Calculated properties

[DFT (PBEsol)] rock-salt germanium monosulfide in Fm-3m, no. 225: Hill shear modulus = 54.10 GPa, Hill-averaged Young's modulus = 129.9 GPa, elastic stiffness coefficient c11 = 199.9 GPa, elastic stiffness coefficient c12 = 8.45 GPa, elastic stiffness coefficient c44 = 36.20 GPa, polycrystalline Poisson's ratio ν (Hill average) = 0.200
[PET-OMat-S+D3(BJ) (machine-learned potential)] trigonal ordered GaTe0.75Se0.25 in P3m1, no. 156: Hill shear modulus = 15.18 GPa, Hill-averaged Young's modulus = 37.59 GPa, elastic stiffness coefficient c11 = 75.30 GPa, elastic stiffness coefficient c12 = 20.91 GPa, elastic stiffness coefficient c13 = 11.70 GPa, elastic stiffness coefficient c33 = 20.84 GPa
[MACE-MPA-0 (machine-learned potential)] orthorhombic ordered Ta0.5Nb0.5O2 in Cmmm, no. 65: Hill shear modulus = 69.41 GPa, Hill-averaged Young's modulus = 189.0 GPa, polycrystalline Poisson's ratio ν (Hill average) = 0.361, polycrystalline longitudinal elastic wave velocity vl = 6.442 km s⁻¹, transverse acoustic velocity vT in polycrystalline form = 3.001 km s⁻¹, ΘD (elastic) = 437.9 K
[PET-OMat-S (machine-learned potential)] L12 TiPt3 in Pm-3m, no. 221: Hill shear modulus = 102.9 GPa, Hill-averaged Young's modulus = 268.4 GPa, elastic stiffness coefficient c11 = 323.6 GPa, elastic stiffness coefficient c12 = 180.2 GPa, elastic stiffness coefficient c44 = 131.1 GPa, polycrystalline Poisson's ratio ν (Hill average) = 0.304
[MACE-MPA-0 (machine-learned potential)] tetragonal RuCu2Al6 in I4/mmm, no. 139: Hill shear modulus = 39.66 GPa, Hill-averaged Young's modulus = 104.8 GPa, elastic stiffness coefficient c11 = 147.1 GPa, elastic stiffness coefficient c12 = 59.27 GPa, elastic stiffness coefficient c13 = 81.63 GPa, elastic stiffness coefficient c33 = 143.0 GPa
[PET-MAD-S 1.6 (machine-learned potential)] tetragonal ordered InP0.25Sb0.75 in P-4m2, no. 115, keeping the In4AsSb3 lattice: Hill shear modulus = 22.71 GPa, Hill-averaged Young's modulus = 57.91 GPa, elastic stiffness coefficient c11 = 78.61 GPa, elastic stiffness coefficient c12 = 17.37 GPa, elastic stiffness coefficient c13 = 32.99 GPa, elastic stiffness coefficient c33 = 61.87 GPa
[EAM (force field)] Pd3Fe in Pm-3m, on the lattice of Co3Fe: Hill shear modulus = 95.08 GPa, Hill-averaged Young's modulus = 267.3 GPa, elastic stiffness coefficient c11 = 520.8 GPa, elastic stiffness coefficient c12 = 449.4 GPa, elastic stiffness coefficient c44 = 178.8 GPa, polycrystalline Poisson's ratio ν (Hill average) = 0.406
[PET-MAD-S 1.6 (machine-learned potential)] monoclinic ordered Ge1.5Si1.5N4 in Cc, no. 9: Hill shear modulus = 116.5 GPa, Hill-averaged Young's modulus = 293.7 GPa, polycrystalline Poisson's ratio ν (Hill average) = 0.260, Vickers hardness HV from an empirical formula = 17.60 GPa, polycrystalline longitudinal elastic wave velocity vl = 9.122 km s⁻¹, transverse acoustic velocity vT in polycrystalline form = 5.193 km s⁻¹
[PET-MAD-S 1.6 (machine-learned potential)] orthorhombic TiTaCu6 in Pmm2, no. 25: Hill shear modulus = 56.32 GPa, Hill-averaged Young's modulus = 150.8 GPa, polycrystalline Poisson's ratio ν (Hill average) = 0.339, polycrystalline longitudinal elastic wave velocity vl = 4.836 km s⁻¹, transverse acoustic velocity vT in polycrystalline form = 2.388 km s⁻¹, ΘD (elastic) = 341.0 K
[MACE-MPA-0 (machine-learned potential)] cubic Ta3WC4 in Pm-3m, no. 221: Hill shear modulus = 192.4 GPa, Hill-averaged Young's modulus = 496.9 GPa, elastic stiffness coefficient c11 = 735.1 GPa, elastic stiffness coefficient c12 = 227.3 GPa, elastic stiffness coefficient c44 = 159.6 GPa, polycrystalline Poisson's ratio ν (Hill average) = 0.291
[MACE-MPA-0 (machine-learned potential)] orthorhombic TiCoNiAl in Pmmm, no. 47 (remark: doubtful: it relaxed to a cell whose proportions differ from the given one's by over 8%): Hill shear modulus = 52.34 GPa, Hill-averaged Young's modulus = 142.3 GPa, polycrystalline Poisson's ratio ν (Hill average) = 0.359, polycrystalline longitudinal elastic wave velocity vl = 6.130 km s⁻¹, transverse acoustic velocity vT in polycrystalline form = 2.874 km s⁻¹, ΘD (elastic) = 413.9 K
[PET-OMat-S (machine-learned potential)] orthorhombic Ti3Hf2W3Si8 in Pmm2, no. 25: Hill shear modulus = 50.43 GPa, Hill-averaged Young's modulus = 136.5 GPa
[PET-OMat-S (machine-learned potential)] cubic cupric oxide in Fm-3m, no. 225: Hill shear modulus = 10.09 GPa, Hill-averaged Young's modulus = 29.69 GPa, elastic stiffness coefficient c11 = 174.4 GPa, elastic stiffness coefficient c12 = 166.1 GPa, elastic stiffness coefficient c44 = 17.96 GPa, polycrystalline Poisson's ratio ν (Hill average) = 0.471 [measured: CuO (C2/c): shear modulus = 47 GPa (polycrystal, measured elastic data extrapolated to full density), Young's modulus = 125 GPa (polycrystal, measured elastic data extrapolated to full density), Poisson's ratio = 0.31 (polycrystal, measured elastic data extrapolated to full density)]
[r2SCAN meta-GGA] cubic WNbMo2 in Fm-3m, no. 225: Hill shear modulus = 114.3 GPa, Hill-averaged Young's modulus = 299.1 GPa, elastic stiffness coefficient c11 = 470.0 GPa, elastic stiffness coefficient c12 = 155.2 GPa, elastic stiffness coefficient c44 = 92.04 GPa, polycrystalline Poisson's ratio ν (Hill average) = 0.308
[PET-OMat-S (machine-learned potential)] Zr4ZnAlC2 in P-6m2: Hill shear modulus = 64.49 GPa, Hill-averaged Young's modulus = 161.3 GPa, elastic stiffness coefficient c11 = 226.0 GPa, elastic stiffness coefficient c12 = 70.27 GPa, elastic stiffness coefficient c13 = 54.14 GPa, elastic stiffness coefficient c33 = 171.7 GPa
[MACE-MPA-0 (machine-learned potential)] tetragonal MoSnS4 in P-4m2, no. 115 (remark: doubtful): Hill shear modulus = 22.71 GPa, Hill-averaged Young's modulus = 62.07 GPa, polycrystalline Poisson's ratio ν (Hill average) = 0.367, polycrystalline longitudinal elastic wave velocity vl = 4.719 km s⁻¹, transverse acoustic velocity vT in polycrystalline form = 2.165 km s⁻¹, ΘD (elastic) = 269.4 K
[Stillinger-Weber (force field)] CdHg2Zn5Te8 in Pm: Hill shear modulus = 19.29 GPa, Hill-averaged Young's modulus = 51.33 GPa, polycrystalline Poisson's ratio ν (Hill average) = 0.330, polycrystalline longitudinal elastic wave velocity vl = 3.453 km s⁻¹, transverse acoustic velocity vT in polycrystalline form = 1.739 km s⁻¹, ΘD (elastic) = 186.3 K
[DFT (PBEsol)] cubic ordered Cd0.75Zn0.25Se in P-43m, no. 215: Hill shear modulus = 18.07 GPa, Hill-averaged Young's modulus = 48.89 GPa, elastic stiffness coefficient c11 = 69.81 GPa, elastic stiffness coefficient c12 = 48.28 GPa, elastic stiffness coefficient c44 = 25.55 GPa
[PET-OMAD-S (machine-learned potential)] orthorhombic ordered Mg0.875Hg0.125Se0.75Te0.25 in Amm2, no. 38: Hill shear modulus = 12.41 GPa, Hill-averaged Young's modulus = 33.92 GPa
[SevenNet-l3i5 (machine-learned potential)] YSi2TaO8 in I-4m2: Hill shear modulus = 89.61 GPa, Hill-averaged Young's modulus = 234.8 GPa, elastic stiffness coefficient c11 = 378.8 GPa, elastic stiffness coefficient c12 = 69.00 GPa, elastic stiffness coefficient c13 = 133.1 GPa, elastic stiffness coefficient c33 = 453.9 GPa
[PET-OMAD-S (machine-learned potential)] TiN in Fm-3m, on the lattice of HfN: Hill shear modulus = 93.22 GPa, Hill-averaged Young's modulus = 222.3 GPa, elastic stiffness coefficient c11 = 203.6 GPa, elastic stiffness coefficient c12 = 78.80 GPa, elastic stiffness coefficient c44 = 122.0 GPa, polycrystalline Poisson's ratio ν (Hill average) = 0.192 [measured: unstrained TiN (NaCl type, Fm-3m): Young's modulus = 390 GPa; unstrained TiN (cubic, Fm-3m): shear modulus = 192 GPa, Poisson's ratio = 0.19]
[PET-OMat-S (machine-learned potential)] orthorhombic Mn2NiCo in Pmm2, no. 25: Hill shear modulus = 97.02 GPa, Hill-averaged Young's modulus = 235.5 GPa, polycrystalline Poisson's ratio ν (Hill average) = 0.213, polycrystalline longitudinal elastic wave velocity vl = 5.466 km s⁻¹, transverse acoustic velocity vT in polycrystalline form = 3.299 km s⁻¹, ΘD (elastic) = 494.4 K
[GFN1-xTB (tight binding)] zinc-blende gallium arsenide in F-43m, no. 216: Hill shear modulus = 29.52 GPa, Hill-averaged Young's modulus = 75.31 GPa, elastic stiffness coefficient c11 = 83.74 GPa, elastic stiffness coefficient c12 = 42.03 GPa, elastic stiffness coefficient c44 = 37.26 GPa, polycrystalline Poisson's ratio ν (Hill average) = 0.276 [measured: shear modulus = 48.8 GPa (zincblende, isotropic polycrystal average), Young's modulus = 116 GPa, C11 = 118.8 GPa (single crystal, 293 K, ultrasonic), C12 = 53.4 GPa (zincblende), C44 = 59.44 GPa (β-ZnS type, single crystal, 298 K), Poisson's ratio = 0.24]
[PET-OMat-S (machine-learned potential)] trigonal ordered Zn0.5Hg0.5Se0.5Te0.5 in P3m1, no. 156, keeping the CdHgSeTe lattice: Hill shear modulus = 13.03 GPa, Hill-averaged Young's modulus = 33.11 GPa, elastic stiffness coefficient c11 = 38.31 GPa, elastic stiffness coefficient c12 = 19.28 GPa, elastic stiffness coefficient c13 = 10.94 GPa, elastic stiffness coefficient c33 = 58.83 GPa
[MACE-MPA-0 (machine-learned potential)] orthorhombic TiWC2 in Pmm2, no. 25: Hill shear modulus = 135.4 GPa, Hill-averaged Young's modulus = 358.5 GPa, polycrystalline Poisson's ratio ν (Hill average) = 0.324, polycrystalline longitudinal elastic wave velocity vl = 7.158 km s⁻¹, transverse acoustic velocity vT in polycrystalline form = 3.653 km s⁻¹, ΘD (elastic) = 557.1 K
[SevenNet-0 (machine-learned potential)] cubic LaCaAlTiO6 in F-43m, no. 216: Hill shear modulus = 99.92 GPa, Hill-averaged Young's modulus = 253.6 GPa, elastic stiffness coefficient c11 = 304.9 GPa, elastic stiffness coefficient c12 = 122.0 GPa, elastic stiffness coefficient c44 = 106.0 GPa, polycrystalline Poisson's ratio ν (Hill average) = 0.269
[MACE-MPA-0 (machine-learned potential)] wurtzite InP in P63mc: Hill shear modulus = 28.24 GPa, Hill-averaged Young's modulus = 74.01 GPa, elastic stiffness coefficient c11 = 105.4 GPa, elastic stiffness coefficient c12 = 55.41 GPa, elastic stiffness coefficient c13 = 37.11 GPa, elastic stiffness coefficient c33 = 115.7 GPa [measured: InP (F-43m): shear modulus = 33 GPa, Young's modulus = 89 GPa]
[DFT-LDA] wurtzite gallium nitride: Hill shear modulus = 113.3 GPa, Hill-averaged Young's modulus = 286.8 GPa, elastic stiffness coefficient c11 = 367.2 GPa, elastic stiffness coefficient c12 = 139.1 GPa, elastic stiffness coefficient c13 = 101.5 GPa [measured: shear modulus = 120 GPa (isotropic average), Young's modulus = 320 GPa, C11 = 390 GPa (298 K), C12 = 145 GPa (single crystal, 300 K), C13 = 106 GPa (wurtzite, single crystal, bulk)]
[DFT (PBEsol)] tetragonal InGa2As2Sb in I-4m2, no. 119: Hill shear modulus = 31.65 GPa, Hill-averaged Young's modulus = 80.25 GPa, elastic stiffness coefficient c11 = 104.3 GPa, elastic stiffness coefficient c12 = 24.74 GPa, elastic stiffness coefficient c13 = 43.02 GPa, elastic stiffness coefficient c33 = 87.80 GPa
[MACE-MPA-0 (machine-learned potential)] monoclinic WCrP4 in Cm, no. 8: Hill shear modulus = 99.04 GPa, Hill-averaged Young's modulus = 245.1 GPa, polycrystalline Poisson's ratio ν (Hill average) = 0.237, polycrystalline longitudinal elastic wave velocity vl = 6.354 km s⁻¹, transverse acoustic velocity vT in polycrystalline form = 3.728 km s⁻¹, ΘD (elastic) = 510.9 K
[rigid-ion Morse (force field)] monoclinic zirconium germanate in P2_1, no. 4 (remark: doubtful: it relaxed to a cell whose proportions differ from the given one's by over 8%): Hill shear modulus = 121.5 GPa, Hill-averaged Young's modulus = 314.9 GPa, polycrystalline Poisson's ratio ν (Hill average) = 0.297, polycrystalline longitudinal elastic wave velocity vl = 8.552 km s⁻¹, transverse acoustic velocity vT in polycrystalline form = 4.598 km s⁻¹, ΘD (elastic) = 687.7 K
[DFT-LDA] rhombohedral BiGaO3 in R3c, no. 161: Hill shear modulus = 57.06 GPa, Hill-averaged Young's modulus = 150.8 GPa, elastic stiffness coefficient c11 = 270.9 GPa, elastic stiffness coefficient c12 = 147.7 GPa, elastic stiffness coefficient c13 = 68.10 GPa